{"formula": "LaCuZnP2", "sg": "P3m1", "xc": "r2SCAN", "net magnetization [μB/atom]": 0.00}
{"formula": "Cs2KYCl6", "sg": "Fm-3m, cubic", "xc": "r²SCAN+rVV10", "shear modulus of elasticity [GPa]": 10, "E-modulus [GPa]": 25}
{"formula": "dipotassium hexafluoronickelate (K2NiF6)", "sg": "Fm-3m, cubic", "xc": "r2SCAN", "high-frequency relative permittivity": 2.35}
{"formula": "D019 WIr3", "sg": "P63/mmc", "xc": "PBE", "net magnetization [μB/atom]": 0.00}
{"formula": "Cs3CoF6", "sg": "Fm-3m, cubic", "xc": "r²SCAN, of the electrons alone, at long wavelengths", "RI": 1.570, "double refraction": 0.000}
{"formula": "rubidium tribromoplumbate (RbPbBr3)", "sg": "Cmcm, orthorhombic", "xc": "r²SCAN+rVV10", "heat of formation [eV/atom]": -1.45}
{"formula": "LiMgSb", "sg": "F-43m, cubic", "xc": "HSE06+D3", "volume [A^3/atom]": 22.6}
{"formula": "YAgS2", "sg": "R3m", "case": "element: Ag", "xc": "PBEsol, harmonic", "softest optical mode frequency at q = 0 in GGA-PBEsol (negative if unstable) [1/cm]": 30, "GGA-PBEsol frequency of the top Gamma-point phonon excluding the LO shift [1/cm]": 336, "lowest phonon frequency at cell-doubling q-points (PBEsol, negative if imaginary) [1/cm]": 10, "most negative phonon frequency (PBEsol, 0 if no imaginary modes) [1/cm]": 0, "maximum lattice vibrational frequency at the PBEsol level [1/cm]": 355, "centroid of the PBEsol phonon density of states [1/cm]": 166}
{"formula": "Cu2MgSnS4", "sg": "Pmn21", "case": "temperature: 300, bands: hse06, carriers: holes, doping: 19", "xc": "r²SCAN's bands fitted to HSE06's (with spin-orbit coupling)", "Eg used (HSE06+SOC) [eV]": 1.54}
{"formula": "YPdSb", "sg": "F-43m, cubic", "xc": "HSE06+D3", "heat of formation [eV/atom]": -1.38}
{"formula": "TlLaTe2", "sg": "R-3m", "xc": "r²SCAN+rVV10", "volume [A^3/atom]": 37.5}
{"formula": "Rb2GeF6", "sg": "P-3m1", "xc": "HSE06", "calculated E_gap [eV]": 8.81}
{"formula": "cubic caesium lead bromide", "xc": "r²SCAN+rVV10", "DOS effective mass of electrons mde [m₀]": 0.81, "minimum directional electron effective mass [m₀]": 0.27, "heaviest principal electron mass [m₀]": 0.27, "CB to CB+1 separation ΔE at the CBM k-point [eV]": 0.00, "density of states effective mass of holes mdh [m₀]": 0.17, "minimum eigenvalue of the hole effective-mass tensor [m₀]": 0.17, "expt.": "CsPbBr3 (Pnma): hole mass = 0.26 m_e (angle-resolved photoelectron spectroscopy)"}
{"formula": "dipotassium magnesium dicarbonate (K2Mg(CO3)2)", "sg": "R-3m, rhombohedral", "xc": "r2SCAN", "bulk modulus of elasticity [GPa]": 64, "shear modulus of elasticity [GPa]": 28, "E-modulus [GPa]": 73, "expt.": "bulk modulus = 57 GPa (single crystal, synchrotron single-crystal XRD in a diamond-anvil cell)"}
{"formula": "A15 Mo3Pt", "sg": "Pm-3n", "xc": "PBEsol", "calculated E_gap [eV]": 0.00, "expt.": "band gap = 0 eV (A15, a metal, no gap)"}
{"formula": "RbLuSe2", "sg": "R-3m, rhombohedral", "xc": "r²SCAN+rVV10", "calculated E_gap [eV]": 2.28}
{"formula": "Tl2BeSiTe4", "sg": "I-42m, tetragonal", "xc": "HSE06", "calculated smallest valence-to-conduction band separation at the same k-point [eV]": 0.81}
{"formula": "L10 PtHg", "xc": "isotropic Eliashberg theory in r²SCAN", "isotropic Eliashberg Tc (r2SCAN) [K]": 0.0}
{"formula": "fluorite-type rhodium dihydride", "xc": "r2SCAN", "bulk modulus B0 [GPa]": 204}
{"formula": "RbCu2TaSe4", "sg": "Ama2", "xc": "r²SCAN+rVV10", "volume [A^3/atom]": 26.0, "expt.": "volume = 26.66 Å³/atom (diffraction)"}
{"formula": "lithium scandium oxide (LiScO2)", "sg": "I4_1/amd, tetragonal", "xc": "HSE06", "calculated smallest valence-to-conduction band separation at the same k-point [eV]": 5.79}
{"formula": "rubidium fluosilicate (Rb2SiF6)", "sg": "Fm-3m, cubic", "xc": "r2SCAN", "net magnetization [μB/atom]": 0.00}
{"formula": "Nb4FeGe", "sg": "P4/mcc, tetragonal", "xc": "r2SCAN", "ρ [g/cc]": 8.37, "E_hull (compound itself excluded from the hull) [meV/atom]": 92, "crystal binding energy relative to isolated atoms [eV/atom]": 5.89, "N(EF) [per eV per atom]": 0.80}
{"formula": "Zr2PdH2", "sg": "I4/mmm, tetragonal", "xc": "r2SCAN", "heat of formation [eV/atom]": -0.59}